DFT results

L21 AlCo2Ta, ε_biax = -0.5% in the (001) plane; PBEsol+SOC; near-Fermi-level density of states (DOS, window half-width ≈ 0.2 eV): 0.489 states/eV per atom; maximum atom-resolved spin moment: 0.952 μB; maximum absolute m_orb over all atomic sites: 0.053 μB; vs lab value: unstrained AlCo2Ta (Fm-3m): ordered moment = 0.75 μB (for Co)
PbTe5Zn4 in R-3m, No. 166; HISS; near-Fermi-level density of states (DOS, window half-width ≈ 0.2 eV): 0.145 states/eV per atom
CoFe6Ge in P4/mmm, No. 123; DFT (r2SCAN); near-Fermi-level density of states (DOS, window half-width ≈ 0.2 eV): 0.604 states/eV per atom; spin polarisation near the Fermi level: -42.28 %; maximum atom-resolved spin moment: 2.608 μB
CoH6K2Mg in P-3m1, No. 164, at 2.5 GPa; hybrid DFT (HSE06); near-Fermi-level density of states (DOS, window half-width ≈ 0.2 eV): 0.230 states/eV per atom
CuRh8 in I4/mmm, No. 139, at 4 GPa; DFT-PBEsol; near-Fermi-level density of states (DOS, window half-width ≈ 0.2 eV): 1.632 states/eV per atom
AgIn6Sn in P4/mmm, No. 123; MS0; near-Fermi-level density of states (DOS, window half-width ≈ 0.2 eV): 0.406 states/eV per atom
GaSiSnY in P4/mmm, No. 123, same cell size and shape as YGaSiGe; hybrid DFT (HSE06) (remark: doubtful: the k-mesh, or the interpolation on it, may be too coarse); near-Fermi-level density of states (DOS, window half-width ≈ 0.2 eV): 0.408 states/eV per atom
Au3Cu4Si in P4/mmm, No. 123; WC; near-Fermi-level density of states (DOS, window half-width ≈ 0.2 eV): 0.300 states/eV per atom
Ni2Si6Ti in Immm, No. 71; DFT-PBEsol; near-Fermi-level density of states (DOS, window half-width ≈ 0.2 eV): 0.432 states/eV per atom
NbVRu3Ge2 in R3m; AM05; near-Fermi-level density of states (DOS, window half-width ≈ 0.2 eV): 0.112 states/eV per atom
HgKRbSb in P-6m2, No. 187; LAK; near-Fermi-level density of states (DOS, window half-width ≈ 0.2 eV): 0.564 states/eV per atom
Cu6GeSc2 in C2/m, No. 12, +3% axial strain along [100] at fixed cross-section; AM05; near-Fermi-level density of states (DOS, window half-width ≈ 0.2 eV): 0.561 states/eV per atom
BaPt4Y in F-43m, No. 216; PBEsol+SOC; near-Fermi-level density of states (DOS, window half-width ≈ 0.2 eV): 0.724 states/eV per atom
Ba2CoLaO6 in Fm-3m, No. 225; vdW-DF2; near-Fermi-level density of states (DOS, window half-width ≈ 0.2 eV): 0.546 states/eV per atom; spin polarisation near the Fermi level: -99.71 %; maximum atom-resolved spin moment: 1.293 μB
ordered Ta0.625Nb0.375 in P4/mmm, No. 123, under biaxial strain of +1.5% in the (001) plane, other dimensions fixed; DFT (r2SCAN); near-Fermi-level density of states (DOS, window half-width ≈ 0.2 eV): 1.434 states/eV per atom; mean in-plane stress (negative in compression): 6.207 GPa
titanium in P6/mmm, No. 191, shear strain of +2.4% between the [11-20] and [1-100] directions; DFT-PBEsol; near-Fermi-level density of states (DOS, window half-width ≈ 0.2 eV): 0.999 states/eV per atom; average Fermi velocity: 2.248 10⁵ m/s; strain energy per atom: 1.717 meV/atom; τ: 1.386 GPa
Ag6Cu2In in Immm, No. 71; hybrid DFT (HSE06); near-Fermi-level density of states (DOS, window half-width ≈ 0.2 eV): 0.234 states/eV per atom
Ga2GeHf6 in P4/mmm, No. 123; vdW-DF-cx; near-Fermi-level density of states (DOS, window half-width ≈ 0.2 eV): 1.010 states/eV per atom
HfNi3 in Pmmn, on the lattice of NbNi3; r2SCAN-L; near-Fermi-level density of states (DOS, window half-width ≈ 0.2 eV): 0.488 states/eV per atom
AgAl4Co3 in P4/mmm, No. 123, at 3 GPa; hybrid DFT (HSE06) (remark: doubtful: the k-mesh, or the interpolation on it, may be too coarse); near-Fermi-level density of states (DOS, window half-width ≈ 0.2 eV): 0.268 states/eV per atom
Fe7Pt in Pmmm, No. 47; v2-sregTM; near-Fermi-level density of states (DOS, window half-width ≈ 0.2 eV): 0.597 states/eV per atom; spin polarisation near the Fermi level: -24.61 %; maximum atom-resolved spin moment: 2.812 μB
TiGaO3 in R3c; r2SCAN+SOC; near-Fermi-level density of states (DOS, window half-width ≈ 0.2 eV): 0.609 states/eV per atom; maximum atom-resolved spin moment: 0.892 μB; maximum absolute m_orb over all atomic sites: 0.032 μB
D022 vanadium trialuminide; SCAN; near-Fermi-level density of states (DOS, window half-width ≈ 0.2 eV): 0.206 states/eV per atom; average Fermi velocity: 2.008 10⁵ m/s
AuRhTa in I4mm, No. 107, ε_biax = -2.4% in the (001) plane; DFT (r2SCAN); near-Fermi-level density of states (DOS, window half-width ≈ 0.2 eV): 0.527 states/eV per atom; average Fermi velocity: 4.128 10⁵ m/s; strain energy per atom: 22.80 meV/atom; mean in-plane stress (negative in compression): -9.262 GPa